compound, space group, system, method, calculated smallest direct gap [eV], expt.
orthorhombic Cu2SiS3, #44, -, DFT-LDA, 0.259, Cu2SiS3 (Cc): band gap 2.56 eV (powder)
monoclinic GaTe, -, "sheet, 2-layer slab", r2SCAN+D3(BJ), 1.694, "GaTe (C2/m): band gap 1.67 eV (nanostructure, 4 layers, room-temperature photoluminescence peak)"
Ba3Se2Po, P-3m1, "(11-20) surface, 9.5 Å film", HISS+SOC, 2.120, -
monoclinic RhNbO4(001) slab, #13, 12.8 Å thick film, HISS, 3.113, -
monoclinic SrZrPdTe3(010) slab, #11, 8.2 Å thick film, r2SCAN meta-GGA, 0.834, -
RhTaO4, P2/c, "(001) surface, 5.1 Å film", HSE12s, 2.809, -
monoclinic Sn2PtS6, #12, -, HSE12, 2.780, -
Rb2NiH4, I4/mmm, "(100) surface, 8.8 Å film", r2SCAN meta-GGA, 1.545, -